Compound & Symmetry & Case & Theory & Remark & Result & lab value \\
\hline
tetragonal Nb₂Ir₂In & P4/mbm & - & PET-OMat-S (machine-learned potential) & - & incompressibility 194 GPa & - \\
orthorhombic MoSTe & Imm2 & nanosheet, 1 layer & optB88-vdW & - & CBM depth below vacuum 4.1 eV & - \\
beta-RbCrCl₃ (1 1 0) & - & 12.0 Å film & DFT-LDA & not the ground state; doubtful: it includes the strain energy of another functional's geometry & surface energy 0.1 J/m² & - \\
monoclinic Ag₂BrCl₃ & Pm & nanosheet, 3 layers & DFT-LDA & - & density of states within about 0.2 eV of the Fermi energy 0.810 states/eV per atom & - \\
triclinic Ta₄Hf₃VC₆ & P1 & - & r²SCAN & - & ρ 12.86 g/cm3; mean nearest-neighbour distance 2.151 angstrom; lattice parameter a 5.459 angstrom; b-axis lattice constant 6.306 angstrom; length of lattice vector c 6.332 angstrom; mean V–neighbor distance (4 nearest neighbors) 2.115 angstrom & - \\
orthorhombic VCoGe (1 0 0) & Pnma & 8.9 Å film & HSE & - & density of states within about 0.2 eV of the Fermi energy 0.344 states/eV per atom & - \\
M-type LuTaO4 & C2/c & In substituting for Lu, 1 in 4 & HSE & - & substitutional energy 6.1 eV & - \\
monoclinic Sr₂ZnTeO₆ & C2/m & In(Zn) center, 1 in 4 & HSE & - & computed largest eigenvalue gap in the neighborhood of the Fermi level 2.822 eV; computed energy gap between occupied and unoccupied states 0.000 eV & undoped Sr2ZnTeO6 (C2/m): band gap = 4.14 eV (powder, 298 K, diffuse reflectance) \\